Computed values

crystal	space group	system	method	remark	result	experimental value
Hg2Zn3Se4Te	R3m	-1% biaxial strain in the (0001) plane	r²SCAN	-	cell parameter a 4.167 Å; c 52.30 Å; calculated density 6.593 g/cm³; mean nearest-neighbour distance 2.531 Å; min. Hg–1NN distance 2.632 Å; longest Hg–X distance (X = first-shell neighbor) 2.649 Å	-
LaPbO2Cl	I4mm	-	HSE	-	cell parameter a 4.046 Å; c 13.23 Å; calculated density 6.340 g/cm³; mean nearest-neighbour distance 2.527 Å	-
YSc2Pd3	P4/mmm	-	r²SCAN	-	cell parameter a 3.355 Å; c 10.14 Å; calculated density 7.245 g/cm³; mean nearest-neighbour distance 2.869 Å	-
K2TlVSe4	I-42m	pressure: 1.5 GPa	r²SCAN	-	cell parameter a 7.747 Å; c 7.635 Å; calculated density 4.707 g/cm³; mean nearest-neighbour distance 2.608 Å; min. K–1NN distance 3.203 Å; longest K–X distance (X = first-shell neighbor) 3.203 Å	-
Ag3Al5	Amm2	-	r²SCAN	-	cell parameter a 2.987 Å; b-axis lattice constant 7.950 Å; c 11.06 Å; calculated density 5.799 g/cm³; mean nearest-neighbour distance 2.725 Å	-
In3Al3Sb2As4	P3m1	pressure: 3 GPa	HSE	-	cell parameter a 4.220 Å; c 20.64 Å; calculated density 5.053 g/cm³; mean nearest-neighbour distance 2.533 Å; min. Al–1NN distance 2.418 Å; longest Al–X distance (X = first-shell neighbor) 2.623 Å	-
Ti2Se	P63/mmc	-2.4% biaxial strain in the (0001) plane	r²SCAN	-	cell parameter a 3.204 Å; c 11.44 Å; calculated density 5.706 g/cm³; mean nearest-neighbour distance 2.583 Å; min. Ti–1NN distance 2.583 Å; longest Ti–X distance (X = first-shell neighbor) 2.809 Å	-
Pb4SSe2Te	P4/mmm	+0.5% biaxial strain in the (001) plane	r²SCAN	-	cell parameter a 4.432 Å; c 12.43 Å; calculated density 7.796 g/cm³; mean nearest-neighbour distance 3.035 Å; min. Te–1NN distance 3.134 Å; longest Te–X distance (X = first-shell neighbor) 3.267 Å	-
L12 AlCu3	Pm-3m	at 3 GPa	r²SCAN	-	cell parameter a 3.620 Å; calculated density 7.619 g/cm³; mean nearest-neighbour distance 2.560 Å; mean distance d_avg of the 12 nearest atoms from the Al site 2.560 Å	-
CsGaBr3	P-1	-	GGA-PBEsol	doubtful	cell parameter a 6.557 Å	-
CsKCd2SPo2	Cm	-	HSE	-	cell parameter a 14.94 Å; b-axis lattice constant 4.719 Å; c 8.867 Å; calculated density 5.296 g/cm³; mean nearest-neighbour distance 2.866 Å; lattice angle β of the conventional cell 121.8 degrees	-
PH2F3	Cmcm	at 1.5 GPa	HSE06+D3	-	cell parameter a 5.578 Å; b-axis lattice constant 7.618 Å; c 6.006 Å; calculated density 2.342 g/cm³; mean nearest-neighbour distance 1.495 Å; min. H–1NN distance 1.378 Å	-
AlN	R3m	-	r²SCAN	-	cell parameter a 3.096 Å; c 37.68 Å; calculated density 3.265 g/cm³; mean nearest-neighbour distance 1.890 Å	AlN (wurtzite, P63mc): density = 3.3 g/cm³ (298 K)
wolframite InTaO4	-	uniaxially strained by -0.5% along [010]	r²SCAN	-	cell parameter a 4.854 Å; b-axis lattice constant 5.770 Å; c 5.172 Å; calculated density 8.249 g/cm³; mean nearest-neighbour distance 1.962 Å; min. Ta–1NN distance 1.891 Å	InTaO4 (wolframite, P2/c): a = 4.826, b = 5.775, c = 5.155 Å (powder XRD, on the paper's own axes)
LaTe2	C2/m	-	r²SCAN	-	cell parameter a 9.138 Å; b-axis lattice constant 5.807 Å; c 8.601 Å; calculated density 5.831 g/cm³; mean nearest-neighbour distance 3.122 Å; lattice angle β of the conventional cell 100.4 degrees	LaTe2 (Fe2As structure, P4/nmm): density = 6.82 g/cm³
ordered InP0.5As0.5	Pmn2_1	-	r²SCAN	-	cell parameter a 4.249 Å; b-axis lattice constant 8.503 Å; c 5.996 Å; calculated density 5.144 g/cm³; mean nearest-neighbour distance 2.578 Å	-
In4Al3As2Sb5	R3m	-	r²SCAN	-	cell parameter a 4.425 Å; c 76.12 Å; calculated density 5.012 g/cm³; mean nearest-neighbour distance 2.668 Å	-
TeS2	C2	-	r2SCAN+rVV10	-	cell parameter a 7.898 Å; b-axis lattice constant 4.174 Å; c 4.914 Å; calculated density 3.930 g/cm³; mean nearest-neighbour distance 2.206 Å; lattice angle β of the conventional cell 90.19 degrees	-
Bi2SSe2	R-3m	-	HSE06+D3	-	cell parameter a 4.085 Å; c 29.17 Å; calculated density 7.185 g/cm³; mean nearest-neighbour distance 2.859 Å	-
Ti4NbCo5	P4/mmm	pressure: 1.5 GPa	r²SCAN	-	cell parameter a 2.997 Å; c 15.01 Å; calculated density 7.134 g/cm³; mean nearest-neighbour distance 2.580 Å; min. Co–1NN distance 2.554 Å; longest Co–X distance (X = first-shell neighbor) 2.997 Å	-
Sr2CuO2F2	I4/mmm	-	r²SCAN	-	cell parameter a 3.954 Å; c 12.82 Å; calculated density 5.114 g/cm³; mean nearest-neighbour distance 2.260 Å	-
In3Al4As7	R3m	-	r²SCAN	-	cell parameter a 4.141 Å; c 71.16 Å; calculated density 4.604 g/cm³; mean nearest-neighbour distance 2.491 Å	-
Ba2InO3F	P4/nmm	under biaxial strain of +2% in the (001) plane	r²SCAN	-	cell parameter a 4.261 Å; c 13.67 Å; calculated density 6.109 g/cm³; mean nearest-neighbour distance 2.328 Å; min. F–1NN distance 2.565 Å; longest F–X distance (X = first-shell neighbor) 3.097 Å	-
In4NP2Sb	P-4m2	-	r²SCAN	-	cell parameter a 4.154 Å; c 11.47 Å; calculated density 5.514 g/cm³; mean nearest-neighbour distance 2.478 Å	-